compound, space group, case, lab value, theory, remark, result
ZnCd5S2Te4, P3m1, -, -, PBEsol, -, lowest optical phonon at the zone centre (negative if imaginary) 18.49 cm⁻¹; mean lattice thermal conductivity at 300 K 2.875 W/(m K); lattice thermal conductivity across the c axis at 300 K 3.242 W/(m K); mean lattice thermal conductivity at 300 K with a single isotope of each element 2.914 W/(m K)
VIr, C2/m, -, VIr (P4/mmm): volume 13.79 Å³/atom (diffraction), LDA, -, volume 13.2 Å³/atom
Rh10SnPb, C2/m, -2% uniaxial strain along [100], -, PBEsol, -, lowest optical phonon at the zone centre (negative if imaginary) 69.25 cm⁻¹
Cs5CuSb2, R-3m, -, -, HSE06, -, volume 45.5 Å³/atom
Mg2Bi2S4BrCl, Cm, -, -, B3LYP+SOC, -, lowest optical phonon at the zone centre (negative if imaginary) 34.55 cm⁻¹
TeSeO6, R-3, "+2.4% uniaxial strain along [0001], other dimensions held", -, PBEsol, doubtful, static permittivity 21.4
Cs3AuIBr, Imm2, -, -, r2SCAN, -, highest zone-centre vibration of the computed cell 83.92 cm⁻¹; energy of mixing from Cs3AuI2 and Cs3AuBr2 in the Immm structure 4.007 meV/atom
Cs2KTlF4, Cm, -, -, r2SCAN, -, mean distance from Cs to its 6 nearest neighbours 2.953 Å; mean distance from K to its 6 nearest neighbours 2.925 Å